Calculated properties

Calculations on ordered Sn₀.₁₂₅Si₀.₈₇₅C in R3m, no. 160 with TPSS (remark: doubtful: the gap is so narrow that the bands may be inverted) yield a mh* (harmonic average over directions) of 0.600 m0.

Calculations on In5Al2N7 in C2 (+1.6% biaxial strain in the (001) plane, other dimensions held) with rev-vdW-DF2 (remark: doubtful) yield a mh* (harmonic average over directions) of 0.175 m0.

Calculations on ScB₅N₆ in Cm, no. 8 with rev-vdW-DF2 yield a mh* (harmonic average over directions) of 2.041 m0.

With DFT-PBE, we obtain for Cu4ClI3 in Cm (+5.4% shear strain between [001] and [010]) a mh* (harmonic average over directions) of 0.562 m0.

With PBE+D3(BJ), we obtain for ordered Mg₀.₈Zn₀.₂O in I4/m, no. 87 (remark: doubtful) a mh* (harmonic average over directions) of 2.551 m0.

With DFT-PBE, we obtain for HfZrGe₂O₈ in Pmmm, no. 47 (+1% isotropic strain within the (001) plane) a mh* (harmonic average over directions) of 2.075 m0, an energy relative to the unstrained structure of 3.628 meV per atom and a mean biaxial stress (tension positive) of 4.938 GPa.

Calculations on AlInGa₂O₆ in P3̄m1, no. 164 with DFT-PBE (remark: doubtful) yield a mh* (harmonic average over directions) of 1.842 m0.

With DFT-PBE, we obtain for palladium diphosphide (PdP₂) in C2/c, no. 15 (+1.5% biaxial strain parallel to (001), zero out-of-plane strain) a mh* (harmonic average over directions) of 0.809 m0.

With DFT-PBE, we obtain for ordered SnS₁.₂₅Se₀.₇₅ in R3m, no. 160 (remark: doubtful) a mh* (harmonic average over directions) of 1.178 m0.

With DFT-PBE, we obtain for SnGeSi₂O₈ in C2, no. 5 (+1.2% isotropic strain within the (100) plane) (remark: doubtful) a mh* (harmonic average over directions) of 3.617 m0.

Calculations on wurtzite boron phosphide with DFT (LDA) yield a mh* (harmonic average over directions) of 0.371 m0, a VRH shear modulus G of 169.0 GPa, a VRH Young's modulus of 384.6 GPa, a C11 of 427.9 GPa and a C12 of 66.96 GPa. Measurements on BP (F-43m) find a shear modulus of 136 GPa and a Young's modulus of 362 GPa (polycrystal, nanoindentation).

Calculations on Ta₂NbAsO₁₀ in Amm2, no. 38 with r2SCAN+D3(BJ) (remark: doubtful) yield a mh* (harmonic average over directions) of 2.576 m0.

With DFT-PBEsol, we obtain for BaPbSn₂O₆ in I4mm, no. 107 (keeping the BaPbTi₂O₆ lattice) (remark: doubtful) a mh* (harmonic average over directions) of 1.009 m0.

With DFT-PBE, we obtain for Bi₂PbSnO₆ in Pmm2, no. 25 a mh* (harmonic average over directions) of 1.107 m0.

With AM05, we obtain for NaSbSeTe in P3m1 a mh* (harmonic average over directions) of 0.125 m0.

Calculations on InGaO₃ in R3c, no. 161 (+1.5% isotropic strain within the (0001) plane) with GLLB-SC yield a mh* (harmonic average over directions) of 1.885 m0.